| compound | symmetry | case | method | remark | result | expt. |
|---|---|---|---|---|---|---|
| B1 MgS | - | - | r2SCAN0 | - | second-order elastic constant C$_{33}$ 156 GPa; second-order elastic constant C$_{44}$ 61.9 GPa; second-order elastic constant C$_{66}$ 61.9 GPa | - |
| B$_{15}$Na | Imma | - | PBEsol | - | enthalpy of formation -0.04 eV/atom | - |
| V | Im$\bar{3}$m | - | PBEsol | - | second-order elastic constant C$_{33}$ 294 GPa; second-order elastic constant C$_{44}$ 21.8 GPa; second-order elastic constant C$_{66}$ 21.8 GPa | C44 43.53 GPa (cubic, single crystal, 200 K) |
| kotoite-type B$_{2}$Ni$_{3}$O$_{6}$ | - | - | HSEsol | - | ε$_{∞}$ 3.70 | - |
| wulfenite (MoO$_{4}$Pb) | I4$_{1}$/a | r²SCAN-relaxed geometry | HSE06 | - | theoretical direct band gap 3.89 eV | - |
| rocksalt CaSe | Fm$\bar{3}$m | - | rev-vdW-DF2 | - | theoretical direct band gap 2.92 eV | smallest direct gap 4.9 eV (NaCl structure, 2 K, at X) |
| B$_{6}$Y | Pm$\bar{3}$m | - | vdW-DF2 | - | average volume per atom 10.0 Å3/atom | - |
| dolomite C$_{2}$CaMgO$_{6}$ | R$\bar{3}$ | - | RPBE | - | second-order elastic constant C$_{33}$ 97.5 GPa; second-order elastic constant C$_{44}$ 31.8 GPa; second-order elastic constant C$_{66}$ 56.2 GPa | C33 113 GPa (dolomite, 298 K), C44 39.8 GPa (dolomite) |
| B1 FRb | - | r²SCAN-relaxed geometry | G₀W₀@r2SCAN, plus r2SCAN's shift by spin-orbit coupling | - | theoretical band gap 9.86 eV | band gap 10.3 eV (rock salt, mostly low-temperature values) |
| orthorhombic GaNdO$_{3}$ | - | - | vdW-DF2 | - | longitudinal elastic wave velocity 5.82 km/s; transverse sound velocity 3.14 km/s; T$_{D}$ 445 K | Debye temperature 514.2 K (77 K, from elastic constants, ultrasonic elastic constants) |
| B$_{6}$Ba | Pm$\bar{3}$m | r²SCAN-relaxed geometry | HSE06 with spin-orbit coupling | - | theoretical band gap 0.39 eV | - |
| Mn$_{3}$O$_{8}$Ta$_{2}$ | I4$_{1}$/a | - | HSE06, corrected for spin-orbit coupling | - | theoretical band gap 3.81 eV | - |
| Cr$_{2}$O$_{4}$Zn | Fd$\bar{3}$m | - | r2SCAN+rVV10 | with HSE06's ε∞ | frequency of the highest optical mode at Γ with LO–TO splitting 723 cm-1 | - |
| CRe$_{2}$ | P6$_{3}$/mmc | - | revTPSS | - | a-axis length 2.833 Å; c lattice constant 9.830 Å | a = 2.842, c = 9.858 Å (powder XRD) |
| BaMn$_{2}$Sb$_{2}$ | I4/mmm | - | r2SCAN+D3 | D3 may have made this false; in its own antiferromagnetic order | net magnetic moment μ 0.00 μB per atom | - |
| hcp Sc | P6$_{3}$/mmc | - | vdW-DF2 | - | a-axis length 3.337 Å; c lattice constant 5.177 Å | a = 3.308, c = 5.267 Å (close-packed hexagonal) |
| Ti2AlC MAX phase | P63/mmc | - | r2SCAN+D4 | - | a-axis length 3.048 Å; c lattice constant 13.680 Å | a = 3.06, c = 13.62 Å (H phase, Cr2AlC type) |
| beta-Ga2Se3 | Cc | - | LDA | - | a-axis length 6.574 Å; cell parameter along the b axis 11.496 Å; c lattice constant 6.573 Å; beta 108.98 ° | a = 6.661, b = 11.652, c = 6.649 Å (X-ray powder diffraction, on the paper's own axes) |
| Br$_{5}$Nb | P$\bar{1}$ | geometry optimized at the r²SCAN+rVV10 level | TASK | - | theoretical direct band gap 2.17 eV | - |
| orthorhombic InLiS$_{2}$ | - | r²SCAN-relaxed geometry | HSE06 | - | theoretical band gap 3.33 eV | band gap 3.56 eV (295 K, optical transmittance) |
| Fe$_{5}$O$_{12}$Tb$_{3}$ garnet | - | - | HSE06 | - | bulk modulus K 167 GPa | - |
| CaWO4 | I41/a | - | BLYP | - | isotropic modulus of rigidity 31.2 GPa; isotropic modulus of elasticity E 81.2 GPa; Poisson coefficient ν in the isotropic approximation 0.303; second-order elastic constant C$_{11}$ 122 GPa; second-order elastic constant C$_{12}$ 44.4 GPa; second-order elastic constant C$_{13}$ 44.7 GPa | shear modulus 37 GPa, Young's modulus 96 GPa, Poisson's ratio 0.29, C11 143 GPa (single crystal, 293 K), C12 65.2 GPa (1.5 K, ultrasound velocities), C13 50.4 GPa (single crystal, 293 K) |
| perovskite O$_{3}$TiY | Pnma | - | PBE | the same as without the splitting, since it is a metal in PBE | frequency of the highest optical mode at Γ with LO–TO splitting 507 cm-1 | - |
| hexagonal close-packed Os | - | - | HSE06 | - | average volume per atom 13.8 Å3/atom | volume 13.99 Å³/atom (diffraction) |